revPBE run on fcc Ag finished: elastic constant C44 = 36.98 GPa, Poisson's ratio (Hill average) = 0.358, longitudinal speed of sound in a polycrystal = 3.375 km/s, transverse speed of sound in a polycrystal = 1.588 km/s, elastic Debye temperature = 201.5 K [expt.: C44 = 46 GPa (single crystal, 300 K), Poisson's ratio = 0.367 (isotropic), longitudinal speed of sound = 3690 m/s (polycrystal), transverse speed of sound = 1.61 km/s (isotropic), Debye temperature = 215 K (fcc)]
PET-OMat-S+D3(BJ) (machine-learned potential) run on trigonal In8SSe3Te4 (P3m1) finished: elastic constant C44 = 9.43 GPa, Poisson's ratio (Hill average) = 0.283
PBEsol run on tetragonal Ag2Na2SeTe (P4mm) finished: elastic constant C44 = 13.81 GPa, Poisson's ratio (Hill average) = 0.320, longitudinal speed of sound in a polycrystal = 3.178 km/s, transverse speed of sound in a polycrystal = 1.633 km/s, elastic Debye temperature = 191.7 K
PBE run on rock-salt NbC (Fm-3m) finished: elastic constant C44 = 177.0 GPa, Poisson's ratio (Hill average) = 0.217, longitudinal speed of sound in a polycrystal = 8.699 km/s, transverse speed of sound in a polycrystal = 5.232 km/s, elastic Debye temperature = 769.7 K [expt.: C44 = 150 GPa (rock salt, single crystal), Poisson's ratio = 0.227, Debye temperature = 790 K (calorimetric, T³ term of the low-temperature heat capacity)]